Computed values

Q: What does PBEsol give for trigonal TaSi<sub>3</sub>C<sub>4</sub> in P3m1?
A: The V/N is 11.3 Å^3/atom.

Task: estimate the PBEsol result for Li8HfO6 in R-3 (+1.2% biaxial strain in the (0001) plane).
Answer: V/N 8.9 Å^3/atom

Task: estimate the vdW-DF-cx result for rhombohedral ordered Mg<sub>0.4</sub>Zn<sub>0.6</sub>Se<sub>0.2</sub>Te<sub>0.8</sub> in R3m.
Answer: V/N 29.1 Å^3/atom

Q: What does PBEsol give for tetragonal ordered Ba<sub>0.5</sub>Sr<sub>0.5</sub>NbO<sub>3</sub> in P4/mmm (at 20 GPa)?
A: The V/N is 12.1 Å^3/atom.

Q: What does PBEsol give for trigonal CaAgGaSb<sub>2</sub> in P3m1?
A: The V/N is 26.1 Å^3/atom.

Q: What does CHGNet 0.3.0 (machine-learned potential) give for cubic ordered Hf<sub>0.5</sub>Zr<sub>0.5</sub>Mo<sub>2</sub> in F-43m (-3% uniaxial strain along [001])?
A: The V/N is 18.3 Å^3/atom.

Q: What does RPBE give for B2 TiZn in Pm-3m?
A: The V/N is 16.1 Å^3/atom.

Q: What does PBEsol give for orthorhombic ordered Al<sub>0.5</sub>Ga<sub>0.5</sub>BN<sub>2</sub> in Amm2 (+2% uniaxial strain along [001])?
A: The V/N is 8.3 Å^3/atom.

Q: What does PBEsol give for trigonal In<sub>2</sub>GaP<sub>3</sub> in P3m1 (+1.5% biaxial strain in the (0001) plane)?
A: The V/N is 24.1 Å^3/atom.

Q: What does EAM (force field) give for hexagonal Mg<sub>2</sub>Ni in P6<sub>2</sub>22 (+0.75% biaxial strain in the (10-10) plane)?
A: The V/N is 19.3 Å^3/atom.
Experiment gives unstrained Mg2Ni (P6222) a volume of 17.25 Å³/atom (diffraction).

Task: estimate the PBEsol result for hexagonal CuMg<sub>4</sub>As<sub>3</sub> in P-6m2 (at 2 GPa).
Answer: V/N 20.2 Å^3/atom

Q: What does GFN1-xTB (tight binding) give for trigonal MoSi<sub>4</sub>C<sub>5</sub> in P3m1 (+1.5% uniaxial strain along [0001])?
A: The V/N is 12.0 Å^3/atom.